Calculated properties

r²SCAN+U gives Cu2MgO4 (I41/a) a G-modulus of 71 GPa and a tensile modulus of 182 GPa.
r²SCAN+U gives Ca<sub>2</sub>VO<sub>4</sub> (Pbam) a G-modulus of 80 GPa and a tensile modulus of 203 GPa.
r²SCAN predicts that MgTaVCoIr<sub>2</sub>Sb<sub>3</sub> (Cm) has a G-modulus of 74 GPa and a tensile modulus of 192 GPa.
r²SCAN predicts that CaAs<sub>2</sub>O<sub>6</sub> (C2/c) has a G-modulus of 23 GPa and a tensile modulus of 59 GPa.
Experiment gives Sc2O3 (Ia-3) a shear modulus of 90.52 GPa (sonic resonance). Experiment gives Sc2O3 (cubic, Ia-3) a Young's modulus of 200 GPa. r²SCAN gives Sc<sub>2</sub>O<sub>3</sub> (R-3c) a G-modulus of 89 GPa and a tensile modulus of 231 GPa.
GGA-PBEsol predicts that Sc<sub>8</sub>O<sub>5</sub>N (P4/mmm) has a G-modulus of 96 GPa and a tensile modulus of 240 GPa.
r²SCAN+rVV10 gives Cs<sub>2</sub>MgP<sub>2</sub>O<sub>6</sub> (R-3m) a G-modulus of 37 GPa and a tensile modulus of 97 GPa.
GGA-PBEsol gives B8 MgTe a G-modulus of 23 GPa and a tensile modulus of 61 GPa.